Calculations on cubic strontium zirconium trioxide with SevenNet-0 (machine-learned potential) yield a K_0 of 158 GPa. Measurements on SrZrO3 (Pnma) find a bulk modulus of 157 GPa (powder, quoted from McKnight et al. and Knight and Bull).
With DFT (PBE), we obtain for In5P3As2 (space group I-4m2) a K_0 of 54 GPa.